DFT results

Q: What does SevenNet-0 (machine-learned potential) give for AuCu4In [F-43m, No. 216]?
A: The E_form is 0.00 eV atom⁻¹.

Q: What does MS2 give for CsKH2I4 [I422]?
A: The calculated energy gap is 4.08 eV.

Q: What does revTPSS give for Hf3ZrIn2 [P-3m1, No. 164] (remark: doubtful: it includes the strain energy of another functional's geometry)?
A: The E_form is -0.20 eV atom⁻¹.

Q: What does AM05 give for RbCd2BO3BrCl [R3]?
A: The volume per atom is 26.8 Å^3/atom.

As measured, Mn (I-43m) at ambient pressure has a volume of 12.21 Å³/atom (298 K, diffraction).
Task: estimate the PBEsol result for Mn [R-3m, No. 166] (at 15 GPa).
Answer: volume per atom 9.9 Å^3/atom

Task: estimate the r2SCAN result for InMnSn [P4/nmm, No. 129].
Answer: volume per atom 22.2 Å^3/atom

Task: estimate the PBEsol result for Pb3Zn2HgTe6 [C2/m].
Answer: Zn-site bond length averaged over the 6 nearest neighbours 2.882 Å

Task: estimate the HSE06 result for SrPtPb3 [I4mm, No. 107] (at 5 GPa).
Answer: lowest zone-centre optic mode frequency (negative when imaginary) 33.15 cm⁻¹

Task: estimate the HISS+SOC result for Ca2CuB [R3m, No. 160].
Answer: calculated energy gap 0.00 eV

Q: What does r2SCAN give for La3In2Ga [P-3m1, No. 164] (+1.5% uniaxial strain along [11-20], other dimensions held)?
A: The mean density of states in a window of roughly ±0.2 eV centred on E_F is 0.500 states/eV per atom, the strain energy per atom is 1.947 meV atom⁻¹ and the longitudinal stress in uniaxial tension (+) or compression (−) is 1.331 GPa.

Q: What does HSE06 give for Si3GeSn2 [P3m1, No. 156]?
A: The Debye temperature Θ_D from the average sound velocity is 371.2 K.

Q: What does M08-HX give for BaMg2PAs [P3m1, No. 156]?
A: The calculated energy gap is 3.55 eV.

Task: estimate the HSE06 result for BeCdSn2Sb2As2 [Fmm2, No. 42].
Answer: volume per atom 27.9 Å^3/atom

In the lab, KTe (P63/mmc) shows a volume of 42.70 Å³/atom (diffraction).
Q: What does PBEsol give for KTe [Pbam]?
A: The volume per atom is 34.2 Å^3/atom.

Q: What does MACE-MPA-0 (machine-learned potential) give for Cd2Ga2O5 [R3m]?
A: The arithmetic mean of the Voigt and Reuss shear moduli is 22.91 GPa, the VRH Young's modulus is 64.85 GPa, the single-crystal elastic constant C11 is 149.2 GPa, the single-crystal elastic constant C12 is 123.0 GPa, the single-crystal elastic constant C13 is 92.63 GPa and the single-crystal elastic constant C33 is 246.1 GPa.

Q: What does rMS-RPBEl give for Ga5PAs2Sb2 [R3m, No. 160] (remark: doubtful: it includes the strain energy of another functional's geometry)?
A: The E_form is -0.22 eV atom⁻¹.